HfZr3Al2C2 (P3m1, trigonal) | r²SCAN (remark: without LO-TO splitting) | highest phonon wavenumber at q = 0 (without LO–TO splitting) 577 cm⁻¹
SrRu2P2 (I4/mmm, tetragonal) | PBEsol | D_calc 6.568 g cm⁻³ | average nearest-neighbour interatomic distance 2.500 angstrom | cell parameter a 4.019 angstrom | c-axis lattice parameter 11.01 angstrom | mean distance between the ruthenium site and the 4 closest atoms 2.307 angstrom; vs expt.: a = 4.033, c = 11.135 Å (diffraction)
B20 CoSi (P213) | GFN1-xTB (tight binding) | cell volume per atom 11.5 Å³ per atom
Pb2SnSTe2 (P-3m1, trigonal) | HSE06 | calculated band gap Eg 0.48 eV
LiScS2 (R-3m, rhombohedral), at 8 GPa | GW (G0W0 from PBEsol) | calculated band gap Eg 2.38 eV
TiF2 (Fm-3m) | WC | largest atomic spin magnetic moment 1.569 Bohr magnetons
SiC (P63/mmc, hexagonal) | PBEsol | electronic DOS in a window of about ±0.2 eV centered on the Fermi energy 0.114 states/eV per atom | energy difference ΔE with respect to the wurtzite phase 703.7 meV per atom
RhPtTi2 (P4/mmm) | PBEsol (remark: without LO-TO splitting) | highest phonon wavenumber at q = 0 (without LO–TO splitting) 308 cm⁻¹
zinc-blende BP (F-43m) | WC | conduction-band effective mass 0.29 m0; vs expt.: electron mass = 0.67 m_e (zincblende, 300 K)
Ti2InC MAX phase, +2% biaxial strain in (0001), no Poisson relaxation | PBEsol | phonon-limited basal-plane resistivity at room temperature 9.518 μΩ·cm | c-axis electron-phonon resistivity at room temperature 44.46 μΩ·cm | electron-phonon coupling parameter 0.135 | electronic mean free path ℓ at room temperature 17.71 nm; vs expt.: unstrained Ti2InC (P63/mmc): resistivity = 20 μΩ cm (300 K)
PbZnS2 (P-4m2, tetragonal) | SCAN (remark: doubtful: it includes the strain energy of another functional's geometry) | ΔEf -0.58 eV per atom
KMgBi (P4/nmm, tetragonal) | PBEsol | lowest zone-center optical phonon frequency (negative if imaginary) 54.56 cm⁻¹ | mean κ_lat (T = 300 K) 2.387 W/m-K | κph(300 K) perpendicular to the c axis 3.146 W/m-K | phonon thermal conductivity along the c-axis at room temperature 0.869 W/m-K | mean phonon thermal conductivity κph at room temperature, excluding phonon-isotope scattering 2.419 W/m-K; vs expt.: thermal conductivity = 3.4 W/(m K) (single crystal, in the basal plane, 300 K, steady-state heater and sink), thermal conductivity = 0.929 W/(m K) (single crystal, along c, 300 K, steady-state heater and sink)
AgCuSn2 (P-3m1, trigonal) | r²SCAN | Debye temperature ΘD from the average sound velocity 230.7 K
AlC2 (P6/mmm, hexagonal), same cell size and shape as AlB2 | PW91 | calculated band gap Eg 0.00 eV
CsCl-type RuSi | r²SCAN | ΔEf -0.65 eV per atom; vs expt.: RuSi (phase not stated): formation enthalpy = -84.5 kJ/mol, or -0.438 eV/atom (298 K)
C15 YIr2 (Fd-3m, cubic) | PBEsol | electron-phonon resistivity at 300 K 73.4 μΩ·cm
YMgGe (P63/mmc, hexagonal), same cell size and shape as YAuGe | r²SCAN+D3(BJ)-ATM+SOC | electronic DOS in a window of about ±0.2 eV centered on the Fermi energy 0.479 states/eV per atom
zinc-blende CdTe (F-43m), +1% biaxial strain in the (001) plane | PBE | calculated minimum direct energy gap 0.517 eV; vs expt.: unstrained CdTe (F-43m): band gap = 1.44 eV (298 K)
antifluorite Li2Te, [111] axis strained uniaxially by +2.4% | PBEsol | calculated minimum direct energy gap 3.001 eV
ordered Sn0.375Si0.625 (P-4m2, tetragonal) | LDA | cell volume per atom 24.5 Å³ per atom
CuAl3 (P4/mmm, tetragonal) | SevenNet-l3i5 (machine-learned potential) | cell volume per atom 15.0 Å³ per atom
ordered Ga0.5Al0.5N (P3m1, trigonal), +3% (0001) biaxial strain | AM05 | calculated minimum direct energy gap 2.499 eV
AlB2N2P (I-4m2), -3.6% uniaxial strain along [100] | rev-vdW-DF2 | cell volume per atom 9.2 Å³ per atom
CsCl-type KI | r²SCAN | D_calc 3.482 g cm⁻³ | average nearest-neighbour interatomic distance 3.719 angstrom | cell parameter a 4.294 angstrom | mean distance between the potassium site and the 8 closest atoms 3.719 angstrom; vs expt.: KI (Fm-3m): density = 3.13 g/cm³ (theoretical density)